{"compound": "CaFe5As3", "space_group": "P21/m", "method": "DFT-r2SCAN", "V/N [Å3/atom]": 15.1, "experiment": "volume = 14.78 Å³/atom (293 K, diffraction)"}
{"compound": "Fe2CoB2", "space_group": "Cmmm", "method": "DFT-r2SCAN", "V/N [Å3/atom]": 8.9}
{"compound": "Sc2NiGa3", "space_group": "Cm", "method": "DFT-r2SCAN", "V/N [Å3/atom]": 16.7}
{"compound": "VMn2B4", "space_group": "Immm", "method": "DFT-r2SCAN", "V/N [Å3/atom]": 8.2}
{"compound": "Zr3N4", "space_group": "Pnma", "method": "DFT-r2SCAN", "V/N [Å3/atom]": 12.4, "experiment": "Zr3N4 (I-43d): volume = 10.94 Å³/atom (diffraction)"}
{"compound": "Mn2Ni", "space_group": "Pnma", "method": "r2SCAN+rVV10", "V/N [Å3/atom]": 12.4}
{"compound": "KLaS4", "space_group": "P4/nbm", "method": "r2SCAN+rVV10", "V/N [Å3/atom]": 24.8}
{"compound": "HfV3O9", "space_group": "Cc", "method": "r2SCAN+U", "V/N [Å3/atom]": 16.8}
{"compound": "Sr5Ti2N6", "space_group": "C2/c", "method": "DFT-HSE06", "V/N [Å3/atom]": 18.4}
{"compound": "Mg2Ge3O8", "space_group": "R-3m", "method": "DFT-r2SCAN", "V/N [Å3/atom]": 10.7}
{"compound": "HfVO4", "space_group": "P2/c", "method": "r2SCAN+U", "V/N [Å3/atom]": 10.3}
{"compound": "Ni2AlO2(BO3)", "space_group": "Pbam", "method": "r2SCAN+U", "V/N [Å3/atom]": 8.9}
{"compound": "Li5NiNb6O18", "space_group": "P1", "method": "DFT-r2SCAN", "V/N [Å3/atom]": 10.6}
{"compound": "CrCu63", "space_group": "Fm-3m", "method": "DFT-r2SCAN", "V/N [Å3/atom]": 11.5}
{"compound": "Hg24Cd7RuSe32", "space_group": "P1", "method": "r2SCAN+rVV10", "V/N [Å3/atom]": 28.6}
{"compound": "Cu16Ga15RuSe24S8", "space_group": "P1", "method": "DFT-r2SCAN", "V/N [Å3/atom]": 20.9}
{"compound": "L21 MgNi2Sn", "method": "DFT-r2SCAN", "V/N [Å3/atom]": 14.2, "experiment": "volume = 14.17 Å³/atom (diffraction)"}
{"compound": "NiZr2N2", "space_group": "I4/mmm", "method": "DFT-r2SCAN", "V/N [Å3/atom]": 12.1}
{"compound": "V3AsTe3", "space_group": "P63/m", "method": "DFT-r2SCAN", "V/N [Å3/atom]": 24.3}
{"compound": "Li3Ga7", "space_group": "R-3m", "method": "r2SCAN+rVV10", "V/N [Å3/atom]": 17.3}
{"compound": "Y2Ge3O9", "space_group": "P63/m", "method": "DFT-r2SCAN", "V/N [Å3/atom]": 14.5}
{"compound": "UNi2Ge2", "space_group": "I4/mmm", "method": "r2SCAN+rVV10", "V/N [Å3/atom]": 15.9, "experiment": "volume = 15.96 Å³/atom (diffraction)"}
{"compound": "W3B", "space_group": "Cmcm", "method": "DFT-r2SCAN", "V/N [Å3/atom]": 13.3}
{"compound": "Th2Ir4Ga3", "space_group": "Cmce", "method": "DFT-r2SCAN", "V/N [Å3/atom]": 18.1}